First-principles data

fct CoPt; PBEsol; mean atomic volume 12.9 A^3/atom; vs lab value: volume = 13.34 Å³/atom (diffraction)
tetragonal PbO, +3% biaxial strain in the (110) plane, other dimensions held; optB88-vdW; computed E_g^dir 2.083 eV; vs lab value: unstrained PbO (P4/nmm): smallest direct gap = 2.84 eV (300 K, optical absorption)
MnNi3Ga2 [P-3m1]; PBEsol+SOC; magnetic moment per atom 0.65 μB/atom
MgZn2S3 [P3m1], +0.5% biaxial strain in the (0001) plane; optPBE-vdW; mean atomic volume 21.4 A^3/atom
LiNbO3-type ZnTiO3, -3% biaxial strain in the (0001) plane; r²SCAN; computed energy gap 3.22 eV; vs lab value: unstrained ZnTiO3 (R-3): band gap = 3.1 eV
CrAu5 [Cmmm], -2.25% biaxial strain in the (001) plane; r²SCAN; maximum first-shell Cr–neighbour separation r_max 2.910 Å
YSc3Hf4Ag4 [Cm]; PBEsol; density of electronic states g(E) within roughly 0.4 eV on either side of the Fermi level 0.865 states/eV per atom; isotropic shear modulus μ (Hill approximation) 36.69 GPa; E_Hill 97.13 GPa; max. Γ phonon freq. (computed cell) 233.4 1/cm; mixing enthalpy with respect to Cmcm ScHfAg and Cmcm YHfAg 6.885 meV per atom; Poisson's ratio (Voigt–Reuss–Hill average) 0.324
Nb3MoRu2 [Cmmm], +0.75% biaxial strain in the (001) plane; PET-MAD-S 1.6 (machine-learned potential) (remark: without LO-TO splitting); ω_max(Γ) 224 1/cm
Ca3YLu2Ir6 [Cmmm]; r²SCAN (remark: without LO-TO splitting); ω_max(Γ) 256 1/cm
CaPtLi2 [P4/mmm]; MACE-MPA-0 (machine-learned potential); ΔE_f -0.40 eV/atom
CsRb2MnO4 [I-4]; HLE17 (remark: doubtful); hole conductivity effective mass (directional harmonic mean) 7.352 m_0
YTi2N3 [I4/mmm]; LDA; mean atomic volume 10.8 A^3/atom